Bi2Ge3O9 [P63/m]; DFT (r2SCAN); volume: 15.0 Å³ per atom [observed: volume = 14.86 Å³/atom (diffraction)]
AgGa<sub>5</sub>Se<sub>4</sub>S<sub>4</sub> [P-42m, #111]; r2SCAN+rVV10; volume: 23.0 Å³ per atom
Mn<sub>2</sub>CrI<sub>4</sub>Br<sub>2</sub> [C2/m, #12]; hybrid DFT (HSE06); computed band gap: 2.35 eV
SrAu9Zn3 [C2/m]; DFT (r2SCAN); density: 14.46 g/cm³; energy above competing phases: -4 meV/atom; cohesive energy: 3.16 eV/atom; states at Fermi level: 0.29 per eV per atom
GdRuSn [P-62m, #189]; DFT (r2SCAN); net moment: 2.37 μB per atom
Sc<sub>2</sub>O<sub>3</sub> [R-3c, #167]; hybrid DFT (HSE06); lattice thermal conductivity along a at 300 K by the Boltzmann equation in HSE06: 15.49 W/(m K); lattice thermal conductivity along b at 300 K by the Boltzmann equation in HSE06: 15.49 W/(m K); lattice thermal conductivity along c at 300 K by the Boltzmann equation in HSE06: 15.65 W/(m K); free path beyond which half of the heat is carried at 300 K by the Boltzmann equation in HSE06: 49.2 nm; mean lattice thermal conductivity with one isotope of each element at 300 K by the Boltzmann equation in HSE06: 15.55 W/(m K); share of the heat-carrying phonons' scattering that is by four-phonon collisions at 300 K by the Boltzmann equation in HSE06: 3.6 % [observed: Sc2O3 (Ia-3): thermal conductivity = 17 W/(m K) (polycrystal, 300 K); Sc2O3 (bixbyite, Ia-3): thermal conductivity = 17 W/(m K) (298 K)]
ordered BeTe<sub>0.5</sub>Se<sub>0.5</sub> [P-4m2, #115]; r2SCAN+rVV10; net moment: 0.00 μB per atom
Ag<sub>6</sub>InF<sub>12</sub> [R-3, #148]; DFT (r2SCAN); net moment: 0.16 μB per atom
MgAg<sub>2</sub> [Cmcm, #63]; DFT (r2SCAN); phonon-limited resistivity at 300 K along the best direction: 3.96 μΩ cm
Li<sub>3</sub>LaBi<sub>2</sub> [P-3m1, #164]; r2SCAN+rVV10; lattice thermal conductivity along a at 300 K by the Boltzmann equation in r2SCAN: 4.61 W/(m K); lattice thermal conductivity along b at 300 K by the Boltzmann equation in r2SCAN: 4.61 W/(m K); lattice thermal conductivity along c at 300 K by the Boltzmann equation in r2SCAN: 3.52 W/(m K); free path beyond which half of the heat is carried at 300 K by the Boltzmann equation in r2SCAN: 45.7 nm; mean lattice thermal conductivity with one isotope of each element at 300 K by the Boltzmann equation in r2SCAN: 4.27 W/(m K); share of the heat-carrying phonons' scattering that is by four-phonon collisions at 300 K by the Boltzmann equation in r2SCAN: 26.4 %
Sc<sub>3</sub>As<sub>2</sub> [Pnma, #62], (301) slab; DFT (r2SCAN); surface energy: 1.20 J/m²
AgGaCr<sub>4</sub>S<sub>8</sub> [F-43m, #216]; DFT (r2SCAN); bulk modulus: 91 GPa
Zr6PtSb2 [P-62m]; phonons alone in PBEsol, at 300 K; mean free path of electrons at 300 K: 4.4 nm
Y<sub>4</sub>S<sub>5</sub> [I4/m, #87]; DFT (LDA); net moment: 0.00 μB per atom
Sc<sub>3</sub>Cu<sub>4</sub>Si<sub>4</sub> [Immm, #71]; r2SCAN+rVV10; energy of formation: -0.67 eV per atom
CuCd<sub>2</sub>GaS<sub>4</sub> [I-42m, #121]; hybrid DFT (HSE06); volume: 22.1 Å³ per atom
LuCo<sub>3</sub>Be<sub>2</sub> [P6/mmm, #191], (0001) slab; DFT (r2SCAN); surface energy: 2.42 J/m²
γ-Ni<sub>2</sub>SiO<sub>4</sub>; Boltzmann equation in the hybrid HSE06 (remark: without scattering by spins); ratio of the best direction's lattice thermal conductivity to the worst's at 300 K by the Boltzmann equation in HSE06: 1.00; lattice thermal conductivity in its worst direction at 300 K by the Boltzmann equation in HSE06: 26.12 W/(m K); mean lattice thermal conductivity in HSE06 at 300 K: 26.12 W/(m K)
In<sub>2</sub>Te<sub>2</sub>S [Cc, #9], (110) slab; DFT (r2SCAN) (remark: may be polar); surface energy: 0.39 J/m²
AgAlTe2 [I-42d]; DFT (r2SCAN); lattice thermal conductivity in its best direction at 300 K by the Boltzmann equation in r2SCAN: 1.66 W/(m K)
spinel ZnAl<sub>2</sub>Se<sub>4</sub>, (111) slab; DFT (r2SCAN); ionization potential: 5.53 eV
Pd<sub>4</sub>Te [Fdd2, #43], (131) slab; DFT (r2SCAN); surface energy: 1.06 J/m²
LiSm<sub>2</sub>GaO [P4/mmm, #123], (101) slab; r2SCAN+rVV10; surface energy: 1.43 J/m²
CuBC<sub>4</sub>N<sub>4</sub> [P-43m, #215]; DFT (r2SCAN); depth of absorption at 30.4 nm by TDDFT: 27.4 nm; depth of absorption at 58.4 nm by TDDFT: 17.4 nm; reflectance at 30.4 nm by TDDFT: 0.36 %; reflectance at 58.4 nm by TDDFT: 4.5 %
FeGe<sub>3</sub> [P-1, #2]; DFT (r2SCAN); net moment: 0.00 μB per atom
ScPt<sub>2</sub>Si [Cmcm, #63]; the Boltzmann equation for a metal (on r2SCAN's electron-phonon coupling, with PBEsol's spin-orbit correction); mean free path of electrons at 300 K in r2SCAN, with any correction for spin-orbit coupling: 8.1 nm; phonon-limited resistivity at 300 K in r2SCAN, with any correction for spin-orbit coupling: 33.35 μΩ cm; resistivity at 300 K of a square wire 8 nm wide in r2SCAN, with any correction for spin-orbit coupling: 32.5 μΩ cm; Drude lifetime of the electrons at 300 K: 11.7 fs; ratio of the highest to the lowest resistivity by direction in r2SCAN, with any correction for spin-orbit coupling: 3.21; phonon-limited resistivity at 300 K along the best direction in r2SCAN, with any correction for spin-orbit coupling: 20.42 μΩ cm
Pr2PdAs2 [P63/mmc]; phonons alone in r2SCAN, at 300 K; mean free path of electrons at 300 K in r2SCAN: 7.2 nm
Sr<sub>3</sub>MgZn<sub>3</sub> [Imm2, #44]; DFT (r2SCAN); shear modulus: 10 GPa; Young's modulus: 27 GPa
K2ThS3 [C2/m], (10-1) surface; r2SCAN+rVV10; ionization potential: 5.01 eV
BaCu<sub>2</sub>SnSe<sub>4</sub> [P3<sub>1</sub>21, #152]; DFT (r2SCAN); bulk modulus: 48 GPa
AlGeO<sub>3</sub> [P-31m, #162]; hybrid DFT (HSE06); energy of formation: -2.35 eV per atom
Mg4TeSe3 [R3m]; an optimally tuned hybrid (PBE-based); tuned share of exact exchange at short range: 44.8 %; spread of the Wannier function that it's tuned on: 2.78 Å²